We ran r²SCAN on Nb2Pt (I4/mcm) and found that its lattice parameter a is 6.391 Å, its c-axis lattice parameter is 5.205 Å, its crystallographic density D_x is 11.90 g/cm^3, its average nearest-neighbor distance is 2.702 Å and its minimum distance between any two atoms is 2.602 Å. When TiPt2S2Se4 (P-3m1) is calculated with r2SCAN+D3(BJ), the lattice parameter a is 3.628 Å and the c-axis lattice parameter is 16.49 Å. We ran r2SCAN+rVV10 on Ba substituting for Zr in 1T-ZrTe2 (P-3m1) (1 in 9) and found that its lattice parameter a is 4.102 Å, its c-axis lattice parameter is 6.620 Å, its mean dopant-site bond length (CN = 6) is 3.249 Å and its relative change in volume per atom is 4.281 %. We ran r²SCAN on Zn substituting for Ni in Co2Pd3Ni (Cm) (1 in 6) (remark: doubtful: the cells may differ in a second way, such as a distortion that only some of them made, so their differences needn't come from the stated change) and found that its lattice parameter a is 13.47 Å, its b lattice parameter is 2.693 Å, its c-axis lattice parameter is 4.626 Å, its mean dopant-site bond length (CN = 12) is 2.665 Å and its relative change in volume per atom is 0.841 %. When LiVSe2 (R3m) is calculated with HSE, the lattice parameter a is 3.375 Å, the c-axis lattice parameter is 20.12 Å, the crystallographic density D_x is 5.415 g/cm^3, the average nearest-neighbor distance is 2.516 Å and the minimum distance between any two atoms is 2.481 Å. We ran GGA-PBEsol on ZnGa2SnN4 (Pmm2) and found that its lattice parameter a is 3.279 Å, its b lattice parameter is 6.544 Å, its c-axis lattice parameter is 4.630 Å, its crystallographic density D_x is 6.345 g/cm^3, its average nearest-neighbor distance is 1.963 Å and its average distance from Ga to its 4 nearest neighbors is 1.966 Å. We ran r²SCAN on K3CuC4N4 (R3c) and found that its lattice parameter a is 9.647 Å and its c-axis lattice parameter is 17.03 Å. We ran r²SCAN on Fe8Co7Ni (I4/mmm) and found that its lattice parameter a is 5.680 Å and its c-axis lattice parameter is 11.36 Å. When Lu(Th) in CaLa2ThN4 (I4/mmm) (on 1 of 4 sublattice sites) is calculated with r²SCAN, the lattice parameter a is 5.120 Å, the c-axis lattice parameter is 10.63 Å, the mean dopant-site bond length (CN = 6) is 2.486 Å and the relative change in volume per atom is -2.016 %. We ran r²SCAN on O(F) (site 3 of 3) in SrGaF5 (C2/c) (on 1 of 20 sublattice sites) and found that its lattice parameter a is 9.282 Å, its b lattice parameter is 6.655 Å, its c-axis lattice parameter is 7.787 Å, its mean distance between the dopant and the closest atom is 1.864 Å and its relative change in volume per atom is 0.526 %. When YSc2InN4 (P2/m) is calculated with r²SCAN, the lattice parameter a is 5.665 Å, the b lattice parameter is 3.297 Å and the c-axis lattice parameter is 5.725 Å. We ran r2SCAN+D3(BJ) on Bi3Se4 (R-3m) and found that its lattice parameter a is 4.316 Å and its c-axis lattice parameter is 37.94 Å. Measurements on Bi3Se4 (R-3m) find a = 4.23, c = 40.4 Å (powder XRD). When Fe(Ti) in Ba2ZrTiO6 (P4mm) (on 1 of 4 sublattice sites) is calculated with r²SCAN, the lattice parameter a is 5.734 Å, the c-axis lattice parameter is 4.220 Å, the mean dopant-site bond length (CN = 5) is 1.905 Å and the relative change in volume per atom is -0.574 %. We ran r²SCAN on MgZnSnO4 (Imma) and found that its lattice parameter a is 6.046 Å, its b lattice parameter is 6.230 Å and its c-axis lattice parameter is 8.696 Å. When Mn(Ti) in TiFe4Au (F-43m) (on 1 of 4 sublattice sites) is calculated with r²SCAN (remark: doubtful), the lattice parameter a is 6.858 Å, the mean dopant-site bond length (CN = 16) is 2.869 Å and the relative change in volume per atom is 0.186 %. We ran r²SCAN on Ru(Rh) in Sc3Rh2In3 (P-62m) (on 1 of 6 sublattice sites) and found that its lattice parameter a is 7.460 Å, its c-axis lattice parameter is 3.269 Å, its mean dopant-site bond length (CN = 11) is 2.887 Å and its relative change in volume per atom is -0.006 %. When ZrV2B2 (I4/mmm) is calculated with GGA-PBEsol, the lattice parameter a is 3.388 Å, the c-axis lattice parameter is 9.907 Å, the crystallographic density D_x is 6.269 g/cm^3, the average nearest-neighbor distance is 2.149 Å and the minimum distance between any two atoms is 1.772 Å. When C(N) (site 7 of 7) in In3GaAl3N7 (Cm) (on 1 of 21 sublattice sites) is calculated with r²SCAN, the lattice parameter a is 14.46 Å, the b lattice parameter is 3.263 Å, the c-axis lattice parameter is 8.082 Å, the mean dopant-site bond length (CN = 4) is 2.066 Å and the relative change in volume per atom is 0.628 %. We ran r2SCAN+D3(BJ) on Hf2ZrSe6 (C2/m) and found that its lattice parameter a is 13.98 Å, its b lattice parameter is 3.760 Å, its c-axis lattice parameter is 8.982 Å, its crystallographic density D_x is 6.742 g/cm^3, its average nearest-neighbor distance is 2.664 Å and its β (conventional cell) is 105.8 deg. When monoclinic gallium monotelluride (C2/m) is calculated with r2SCAN+D3(BJ), the lattice parameter a is 17.61 Å, the b lattice parameter is 4.088 Å, the c-axis lattice parameter is 10.59 Å and the β (conventional cell) is 105.7 deg. As measured, GaTe (C2/m) has a = 17.404, b = 4.077, c = 10.456 Å (on the paper's own axes). We ran r²SCAN on In substituting for Al in SrPt3Al2 (P6/mmm) (1 in 12) and found that its lattice parameter a is 5.715 Å, its c-axis lattice parameter is 3.923 Å, its mean dopant-site bond length (CN = 6) is 2.679 Å and its relative change in volume per atom is 1.370 %. We ran r²SCAN on Sc3NiAu2 (P31m) and found that its lattice parameter a is 8.107 Å and its c-axis lattice parameter is 11.55 Å. When AgIn3As2Te2 (P-4m2) is calculated with r²SCAN, the lattice parameter a is 4.437 Å and the c-axis lattice parameter is 12.70 Å. When Hf3S2Se3Te (Cm) is calculated with HSE06+D3, the lattice parameter a is 14.26 Å, the b lattice parameter is 3.733 Å, the c-axis lattice parameter is 9.225 Å, the crystallographic density D_x is 6.885 g/cm^3, the average nearest-neighbor distance is 2.607 Å and the β (conventional cell) is 108.7 deg. When Zn(In) in Zr6PdIn (Pm-3) (on 1 of 4 sublattice sites) is calculated with r²SCAN, the lattice parameter a is 5.533 Å, the mean dopant-site bond length (CN = 12) is 3.067 Å and the relative change in volume per atom is -0.968 %. We ran GGA-PBEsol on β-Ti3Au (Pm-3n) and found that its lattice parameter a is 5.038 Å. When it is measured, a = 5.094 Å (A15). When Ir substituting for Co in Heusler TiCo2Al (Fm-3m) (1 in 16) is calculated with GGA-PBEsol, the lattice parameter a is 5.788 Å, the mean dopant-site bond length (CN = 8) is 2.555 Å and the relative change in volume per atom is 1.353 %. We ran r²SCAN on Fe substituting for Zn (next to 3 Se and 1 Te) in Zn3Se2Te (C222) (1 in 12) and found that its lattice parameter a is 5.846 Å, its b lattice parameter is 17.40 Å, its c-axis lattice parameter is 5.809 Å, its mean dopant-site bond length (CN = 4) is 2.509 Å and its relative change in volume per atom is 0.069 %. When Lu substituting for Sr (3-fold site) in Sr2ZnAsBi (P-1) (1 in 12) is calculated with r²SCAN, the lattice parameter a is 4.527 Å, the b lattice parameter is 7.599 Å, the c-axis lattice parameter is 9.502 Å, the mean dopant-site bond length (CN = 3) is 2.769 Å and the relative change in volume per atom is -2.218 %. When MgSnN2 (magnesium tin nitride) (Pna2_1) is calculated with r²SCAN, the lattice parameter a is 5.913 Å, the b lattice parameter is 6.878 Å and the c-axis lattice parameter is 5.477 Å. We ran r²SCAN on Te(P) in V5P3 (P6_3/mcm) (on 1 of 12 sublattice sites) and found that its lattice parameter a is 6.982 Å, its c-axis lattice parameter is 4.820 Å, its mean dopant-site bond length (CN = 11) is 2.665 Å and its relative change in volume per atom is 3.030 %. We ran r²SCAN on Te(Ge) in kesterite CZGeS (I-4) (on 1 of 5 sublattice sites) and found that its lattice parameter a is 5.338 Å, its c-axis lattice parameter is 10.65 Å, its mean dopant-site bond length (CN = 4) is 2.585 Å and its relative change in volume per atom is 2.335 %.